Simulation summary

With WC, we obtain for orthorhombic CoFe₃Ni₅Pt₃ (Pmmm) a density of states N(E) averaged over approximately E_F ± 0.4 eV of 0.897 states/eV per atom, a degree of spin polarisation around E_F of -48.18 % and a largest local spin magnetic moment μ_spin of 2.946 μ_B.

Calculations on trigonal Al₃B₅N₈ (P3m1) (under an applied pressure of 1 GPa) with PBE+D3(BJ) yield a density of states N(E) averaged over approximately E_F ± 0.4 eV of 0.184 states/eV per atom.

Calculations on rhombohedral CoNi₂RuSi₈ (R3m) (sheared by +1.5% between the [11̄00] and [0001] axes) with PBEsol yield a density of states N(E) averaged over approximately E_F ± 0.4 eV of 0.277 states/eV per atom, a strain energy per atom of 0.525 meV atom⁻¹ and a stress in shear of 0.863 GPa.

Calculations on gray antimony (Sb) with revTPSS (remark: doubtful) yield a density of states N(E) averaged over approximately E_F ± 0.4 eV of 0.166 states/eV per atom.

Calculations on trigonal C₃Ge₃HfPb₅ (P3m1) (under an applied pressure of 2 GPa) with PBEsol yield a density of states N(E) averaged over approximately E_F ± 0.4 eV of 0.462 states/eV per atom.

With WC, we obtain for monoclinic S₄Se₄Sn₃Ti (C2/m) (ε_biax = +3% in the (010) plane) a density of states N(E) averaged over approximately E_F ± 0.4 eV of 0.330 states/eV per atom.

With PBEsol, we obtain for tetragonal OSn (relaxed from Cmce) a density of states N(E) averaged over approximately E_F ± 0.4 eV of 0.046 states/eV per atom.

With vdW-DF-cx, we obtain for Ta2WCo9 (R3m) (+1.5% uniaxial strain along [0001]) a density of states N(E) averaged over approximately E_F ± 0.4 eV of 1.010 states/eV per atom, a strain energy per atom of 3.740 meV atom⁻¹ and a longitudinal stress in uniaxial tension (+) or compression (−) of 6.838 GPa.

Calculations on tetragonal Al₈Fe₄Lu (I4/mmm) (under an applied pressure of 4 GPa) with PBE yield a density of states N(E) averaged over approximately E_F ± 0.4 eV of 0.537 states/eV per atom, a degree of spin polarisation around E_F of -20.70 % and a largest local spin magnetic moment μ_spin of 1.278 μ_B. Experimentally, Al8Fe4Lu (I4/mmm) at ambient pressure has an ordered moment of 1.3 μB (for Fe).

With r2SCAN, we obtain for tetragonal GeO₈TaZr₂ (P4̄m2) (remark: doubtful) a density of states N(E) averaged over approximately E_F ± 0.4 eV of 0.197 states/eV per atom.

Calculations on hexagonal Al₉CaPt₂ (P6/mmm) ((0001) in-plane biaxial strain of +2%, no out-of-plane cell relaxation) with PBE yield a density of states N(E) averaged over approximately E_F ± 0.4 eV of 0.364 states/eV per atom, a strain energy per atom of 11.03 meV atom⁻¹ and a ⟨σ_∥⟩ (tension positive) of 4.404 GPa.

With PBEsol, we obtain for cubic Al₂CuSe₄ (Fd3̄m) (fixed CuCr₂Se₄ cell) (remark: doubtful) a density of states N(E) averaged over approximately E_F ± 0.4 eV of 0.444 states/eV per atom.